Computed values

Formula	Symmetry	Case	Functional	Remark	Result	experiment
SnCu3O4	Fmm2	-	r2SCAN	-	density of states within about 0.4 eV of the Fermi level 0.619 states/eV per atom; spin polarisation near the Fermi level -57.81 %; largest spin moment on one atom 0.279 μB	-
C12H12Br2Cl2AgN2	P-1	-	r2SCAN+D4	-	density of states within about 0.4 eV of the Fermi level 0.091 states/eV per atom	-
TiCo6Ge6	P6/mmm, No. 191	[0001] axis strained uniaxially by -1.5%	TPSS	-	density of states within about 0.4 eV of the Fermi level 0.690 states/eV per atom	-
Ba5SrLa2In8	I4/mmm, No. 139	ε_biax = +2% in the (100) plane, all other strains zero	vdW-DF	-	density of states within about 0.4 eV of the Fermi level 0.742 states/eV per atom	-
Pd3PtNi6	Cm	Cm order with 36% unlike pairs	HSE06	-	density of states within about 0.4 eV of the Fermi level 0.280 states/eV per atom; spin polarisation near the Fermi level -22.82 %; largest spin moment on one atom 1.306 μB	-
Pt3Pd2In	Fddd, No. 70	-	v2-sregTM	-	density of states within about 0.4 eV of the Fermi level 0.834 states/eV per atom	-
Ta2TiSiC4	P3m1, No. 156	P3m1-type order, 10% pairs of dissimilar atoms	PBEsol	doubtful: the average over energy may be far from the value at the Fermi level itself, and can even change the other way	density of states within about 0.4 eV of the Fermi level 0.317 states/eV per atom	-
Sc8TeSe3	I4mm, No. 107	lattice parameters set to Sc8TeS3 values	r2SCAN	-	density of states within about 0.4 eV of the Fermi level 0.720 states/eV per atom	-
SrCu2O3	Pmmn, No. 59	(010)-plane biaxial strain: +0.8%	v2-sregTM	-	density of states within about 0.4 eV of the Fermi level 0.301 states/eV per atom	-
Ag2Sb2MnS6	C2/m, No. 12	-	MS0	-	density of states within about 0.4 eV of the Fermi level 0.365 states/eV per atom; spin polarisation near the Fermi level 30.49 %; largest spin moment on one atom 4.317 μB	-
Ta8Ru3Zn	P4/mmm, No. 123	-	BEEF-vdW	-	density of states within about 0.4 eV of the Fermi level 0.781 states/eV per atom	-
Mo3Pt5	Pbam, No. 55	-	r2SCAN	-	density of states within about 0.4 eV of the Fermi level 0.978 states/eV per atom; energy relative to the P4/mmm structure 102.2 meV/atom	-
YLuCu4O8	I-4	-	optPBE-vdW	-	density of states within about 0.4 eV of the Fermi level 0.388 states/eV per atom; spin polarisation near the Fermi level 28.02 %; largest spin moment on one atom 0.239 μB	-
Hf2TiMo9	Immm, No. 71	-	r2SCAN+SOC	-	density of states within about 0.4 eV of the Fermi level 0.641 states/eV per atom	-
Cr3Ir13	Amm2, No. 38	-	PBEsol	doubtful	density of states within about 0.4 eV of the Fermi level 0.953 states/eV per atom; spin polarisation near the Fermi level 0.13 %	-
PuPd2Si2	I4/mmm, No. 139	(110)-plane biaxial strain: +2.4%	r2SCAN	-	density of states within about 0.4 eV of the Fermi level 0.907 states/eV per atom; largest spin moment on one atom 5.044 μB	-
ZrNb2VN4	P2/m, No. 10	ISPIN = 1	PBEsol	-	density of states within about 0.4 eV of the Fermi level 0.576 states/eV per atom; energy relative to the ferromagnetic start 6.79 meV per V atom	-
In3TiSn2O6	C2/m	C2/m order with 67% unlike pairs	BEEF-vdW	-	density of states within about 0.4 eV of the Fermi level 0.218 states/eV per atom; largest spin moment on one atom 0.733 μB	-
HfZrTaO6	I4mm	-	r2SCAN	-	density of states within about 0.4 eV of the Fermi level 0.446 states/eV per atom	-
Mn4P3	C2/m	at 9 GPa	PBEsol	doubtful: the cells may be in different spin or electronic states, so their differences needn't come from the stated change	density of states within about 0.4 eV of the Fermi level 0.854 states/eV per atom; spin polarisation near the Fermi level 9.99 %; largest spin moment on one atom 1.699 μB	-
Pd4Cd3	R-3, No. 148	-	HSE06	-	density of states within about 0.4 eV of the Fermi level 0.295 states/eV per atom	-
NbMoWPt2Si6	P1, No. 1	P1-type order, 0% pairs of dissimilar atoms	HSEsol	doubtful: the average over energy may be far from the value at the Fermi level itself, and can even change the other way	density of states within about 0.4 eV of the Fermi level 0.359 states/eV per atom	-
MnCo3Ga2	P-3m1	+2.4% uniaxial strain along [1-100]	r2SCAN	-	density of states within about 0.4 eV of the Fermi level 0.617 states/eV per atom; spin polarisation near the Fermi level 16.89 %; largest spin moment on one atom 3.286 μB; energy relative to the unstrained cell 4.381 meV/atom; uniaxial stress, positive in tension 5.199 GPa	-
SiTe2	Pa-3	-	r2SCAN+rVV10	-	density of states within about 0.4 eV of the Fermi level 0.552 states/eV per atom	-
Fe2Co3Sn	P-3m1	on the lattice of Fe2Co3Ga	PBEsol	-	density of states within about 0.4 eV of the Fermi level 1.106 states/eV per atom; spin polarisation near the Fermi level -66.30 %; largest spin moment on one atom 2.642 μB	-
UIr	P21/c, No. 14	+4.5% strain along the [010] axis, no transverse cell relaxation	optPBE-vdW	-	density of states within about 0.4 eV of the Fermi level 2.505 states/eV per atom; spin polarisation near the Fermi level 53.28 %; largest spin moment on one atom 1.615 μB	unstrained UIr (P21/c): ordered moment 0.6 μB (for U)
Mo7Co6	R-3m	+4.5% uniaxial strain along [1-100], other dimensions held	HSE06	-	density of states within about 0.4 eV of the Fermi level 0.582 states/eV per atom; energy relative to the unstrained cell 32.14 meV/atom; uniaxial stress, positive in tension 17.41 GPa	-
MnRuZnGa	F-43m, No. 216	parallel spins	optB86b-vdW	-	density of states within about 0.4 eV of the Fermi level 0.506 states/eV per atom; spin polarisation near the Fermi level -30.44 %; largest spin moment on one atom 3.068 μB	-
RhPdIn2	P4/mmm	started as P4/mmm (form 1)	HISS	-	density of states within about 0.4 eV of the Fermi level 0.310 states/eV per atom	-
Y2Au2ZnHg2	P-1	P-1 order with 75% unlike pairs	HSE06	doubtful: a label or description may not fit the structure that was computed	density of states within about 0.4 eV of the Fermi level 0.399 states/eV per atom	-
In5GaAl2Sb8	Cm, No. 8	-	PBEsol	-	density of states within about 0.4 eV of the Fermi level 0.377 states/eV per atom	-
Hf3ZrPd4Ge4	Cm, No. 8	[100] axis strained uniaxially by +0.5%	PBEsol	-	density of states within about 0.4 eV of the Fermi level 0.268 states/eV per atom; energy relative to the unstrained cell 0.215 meV/atom; uniaxial stress, positive in tension 0.837 GPa	-